According to r²SCAN, BaCa2As2 (space group P-3m1) has a bulk modulus K of 39 GPa.
According to rVV10, Ge1 O3 Ti1 (space group P21/m, #11) (remark: doubtful) has a CBM effective mass of 1.93 m₀.
According to WC, Ca2 Mg1 Se3 (space group Immm, #71) has an optical absorption threshold at 10 per micron of 3.293 eV, a reflectivity at 589 nm of 22.93 %, a refractive index at a wavelength of 589 nm of 2.838, an imaginary part of the refractive index at 589 nm of 0.000, a refractive index at a wavelength of 193 nm of 2.036 and an imaginary part of the refractive index at 193 nm of 2.331.
At the r²SCAN level, Cr1 Rh4 (space group I4/m, #87) (+1% [100] uniaxial strain) shows a cell length c of 3.792 Å, a calculated density of 11.24 g/cc, an average nearest-neighbor distance of 2.669 Å, a shortest bond length from Cr to its first coordination sphere of 2.672 Å, a longest Cr bond length in the first coordination shell of 2.694 Å and an average Poisson strain of -0.281 %.
According to PBEsol, Ag2 Co1 In1 Pd1 (space group P3m1, #156) has a volume of 18 Å3/atom.
At the r²SCAN level, Br4 K1 Na1 Tl2 (space group P2/m, #10) shows a lattice parameter along the a axis of 7.898 Å, a cell parameter along the b axis of 4.553 Å, a cell length c of 8.074 Å, a calculated density of 4.779 g/cc, an average nearest-neighbor distance of 3.175 Å and a conventional-cell β of 108.9 deg.
At the HSE06 level, LiZrIrSn (space group F-43m) shows a lowest zone-centre optic mode frequency (negative when imaginary) of 157.6 cm-1.
According to r²SCAN, K2 S2 Te1 (space group Cmc21, #36) (remark: doubtful) has a CBM effective mass of 0.50 m₀.
At the LDA level, As1 Hg2 I2 (space group P-1, #2) (at the lattice parameters of Hg2SbI2) shows a computed minimum direct band gap of 1.662 eV.
According to r²SCAN+D3(BJ)-ATM+SOC, Hf2GeN4 (space group I-42d) (-1.2% uniaxial strain along [001]) has a volume of 13 Å3/atom.
According to r²SCAN, Fe1 In1 Rh2 (space group P4/mmm, #123) ([100] axis strained by -4.5%, remaining dimensions unchanged) has a lowest zone-centre optic mode frequency (negative when imaginary) of 145.0 cm-1.
According to PBEsol, Ca1 Co1 Fe1 P2 (space group I-4m2, #119) (at the lattice parameters of BaFeCoP2) has a DOS within ~0.2 eV of EF of 0.458 states/eV per atom.
According to PET-MAD-S 1.6 (machine-learned potential), Ca2 Cu2 In1 (space group Immm, #71) has a volume of 22 Å3/atom.
At the WC+SOC level, NbS (space group P-6m2) (-1% biaxial strain in the (10-10) plane) shows a DOS within ~0.2 eV of EF of 0.620 states/eV per atom and an average Fermi velocity of 5.608 10⁵ m/s.
According to TM, MnZn6CoN2 (space group I4/mmm) (remark: doubtful) has an E_form of 0.2 eV atom⁻¹.
At the r²SCAN level, Ga2 O3 (space group Ia-3, #206) (pressurized to 1.5 GPa) shows a volume of 10 Å3/atom. In experiments on Ga2 O3 (C2/m) at ambient pressure, the volume is 10.44 Å³/atom (273 K, diffraction).
According to PET-OMat-S (machine-learned potential), Hg2 Mg1 S6 Zn3 (space group Cm, #8) (under +4.5% shear between [001] and [010]) (remark: without LO-TO splitting) has a highest Γ-point phonon frequency of 342 cm-1.
At the PBEsol level, B1 K1 Mg1 N2 (space group I-4m2, #119) shows an E_form of -0.4 eV atom⁻¹.
According to PET-OMat-S+D3(BJ) (machine-learned potential), Pt1 S6 Se1 Te1 (space group Cm, #8) has a volume of 21 Å3/atom.
At the MACE-MPA-0+D3(BJ) (machine-learned potential) level, Ca1 O4 Sc2 (space group Fd-3m, #227) shows a bulk modulus K of 130 GPa.
According to HSE06, Al1 Cr2 N3 Y6 (space group C2/m, #12) (remark: not the ground state) has a total magnetic moment per atom of 0.7 μB per atom.
At the PBEsol level, Cd1 Mg2 Se1 Te2 (space group Cmc21, #36) shows a static εr of 9.
At the PBEsol level, Mn1 Ru1 Ta2 (space group Fm-3m, #225) shows a bulk modulus K of 266 GPa.
At the vdW-DF-cx level, Ag1 Ge2 La2 Pd1 (space group P-6m2, #187) (remark: doubtful: it includes the strain energy of another functional's geometry) shows an E_form of -0.8 eV atom⁻¹.
At the PBEsol level, Cd1 In2 N8 P2 Zn3 (space group P1, #1) shows a volume of 12 Å3/atom.
At the PBEsol level, Cu1 O2 Sb2 Y2 Zn1 (space group P-4m2, #115) shows a bulk modulus K of 79 GPa.
At the HSE06 level, Cd3 Mg1 Se3 Te1 (space group P3m1, #156) shows an E_form of -0.9 eV atom⁻¹.
According to HSE12s, C4 Nb1 Si2 Ta1 (space group P3m1, #156) (-3% (10-10) biaxial strain) has an elastic strain energy of 33.12 meV/atom and a ⟨σ∥⟩ (tension positive) of -15.24 GPa.
At the r²SCAN level, Na2Mg2PAs (space group P4mm) shows a volume of 22 Å3/atom.
According to r²SCAN, Ca4 N6 Nb1 Ta1 (space group C2, #5) has a mh* (harmonic average over directions) of 0.564 m₀.
According to PBEsol, Al3ScO6 (space group R-3) has a volume of 10 Å3/atom.
At the SCAN+rVV10 level, γ'-MoC (space group P63/mmc, #194) (pressurized to 12 GPa) shows a volume of 10 Å3/atom.